According to DFT-PBE, HfTi2N3 in P2/m has a calculated electronic band gap of 0.00 eV.
At the DFT-PBEsol level, HfZr2NbSi4 in Pmm2 shows a density of states within about 0.2 eV of the Fermi energy of 0.504 states/eV per atom.
As measured, Cr3S4 (C2/m) has an ordered moment of 2.3 μB (monoclinic, for Cr, neutron diffraction). At the LAK level, brezinaite (Cr3S4) in C2/m (remark: not the ground state) shows a density of states within about 0.2 eV of the Fermi energy of 0.186 states/eV per atom, a spin polarisation in the vicinity of the Fermi level of 86.43 % and a maximum spin magnetic moment on a single atom of 3.471 μB.
According to DFT-PBEsol, cubic RbCdF3 in Pm-3m has an electron effective mass m* of 0.42 m₀.
Experiment gives unstrained Si (Fd-3m) a volume of 20.02 Å³/atom (298 K, diffraction). According to SCC-DFTB (tight binding), silicon-XII (under biaxial strain of +1% in the (0001) plane) has an atomic volume of 18.4 A^3/atom.
At the PBE+D3(BJ) level, GaBNP in P-6m2 (remark: without LO-TO splitting) shows a highest-frequency Γ mode without LO–TO splitting of 971 1/cm.
At the DFT-PBE level, AgAuO in P4/mmm shows a density of states within about 0.2 eV of the Fermi energy of 0.238 states/eV per atom, an average band velocity magnitude at EF of 7.421 10⁵ m/s, an elastic constant C11 of 110.8 GPa, an elastic constant C12 of 119.5 GPa, an elastic constant C13 of 54.95 GPa and an elastic constant C33 of 190.2 GPa.
According to DFT-HSE06, cubic perovskite cesium cadmium fluoride (under biaxial strain of -1.6% in the (001) plane) has a calculated lowest direct bandgap of 6.870 eV.
According to DFT-PBE, a free-standing 2D crystal of NbW3S8 (uniaxial ε = -2.4% along the shortest lattice translation) has an electron work function of 5.70 eV.
According to revPBE, K2TaNbO6 in R3m (remark: doubtful) has a harmonic average of the effective mass of holes over crystal directions of 1.444 m₀.
At the DFT-PBEsol level, La2NiSiO6 in P4/mmm (6 GPa) (remark: not the ground state) shows a volume strain εV of -2.740 %.
According to DFT-PBEsol, YGaInN3 in P3m1 has a bulk modulus K of 182 GPa.
At the DFT-PBEsol level, InGaSb2 in P3m1 (under biaxial strain of +2% in the (0001) plane) shows a lowest zone-center optical phonon frequency (negative if imaginary) of 31.77 1/cm.
According to DFT (LDA), SrCaTiSnO6 in Pmm2 has a lowest zone-center optical phonon frequency (negative if imaginary) of -91.87 1/cm.
Measurements on Mg2Ge (Fm-3m) find a hole mass of 0.31 m_e (CaF2 type, single value for the two degenerate upper valence bands). According to DFT-PBE, cubic magnesium germanide has a harmonic average of the effective mass of holes over crystal directions of 0.098 m₀.
At the DFT-PBE level, Y2GeSiO7 in Pm shows a unit-cell edge length a of 5.209 Å, a lattice constant b of 8.158 Å, a c-axis lattice parameter of 7.522 Å, a mass per unit volume of 4.313 g/cc, a ⟨dNN⟩ of 1.785 Å and a conventional unit-cell parameter β of 109.8 °.
At the DFT-PBEsol level, Ni3Si5P in P3m1 shows a density of states within about 0.2 eV of the Fermi energy of 0.313 states/eV per atom.
At the DFT-PBE level, Pd3Cu3Sn2 in R-3m shows an E_f of -0.26 eV/atom.
As measured, GaP (F-43m) has a volume of 20.24 Å³/atom (diffraction). At the GFN1-xTB (tight binding) level, gallium phosphide in R-3m shows an atomic volume of 23.5 A^3/atom.
At the DFT (LDA) level, Re2V2S7Te in P3m1 shows a density of states within about 0.4 eV of the Fermi energy of 0.728 states/eV per atom and a maximum spin magnetic moment on a single atom of 0.021 μB.
At the DFT-PBEsol level, GaAlNP in Pmc21 (+1.5% biaxial strain in the (001) plane) shows a unit-cell edge length a of 3.558 Å, a lattice constant b of 6.128 Å, a c-axis lattice parameter of 5.644 Å, a mass per unit volume of 3.823 g/cc, a ⟨dNN⟩ of 2.054 Å and a shortest Al–neighbor distance in the first coordination shell of 1.904 Å.
According to DFT (LDA), Au6SbAsO8 in P23 (on the lattice of Ag6SbAsO8) has a density of states within about 0.4 eV of the Fermi energy of 0.479 states/eV per atom.
According to DFT (LDA), SnGe6Pb in P3m1 (under biaxial strain of +1.5% in the (0001) plane) has a unit-cell edge length a of 4.205 Å, a c-axis lattice parameter of 13.62 Å, a mass per unit volume of 6.063 g/cc, a ⟨dNN⟩ of 2.520 Å, a shortest Sn–neighbor distance in the first coordination shell of 2.595 Å and a longest Sn bond length in the first coordination shell of 2.646 Å.
At the DFT-PBE level, Cd2HgS3 in P3m1 (under biaxial strain of +2% in the (0001) plane) (remark: without LO-TO splitting) shows a highest-frequency Γ mode without LO–TO splitting of 270 1/cm.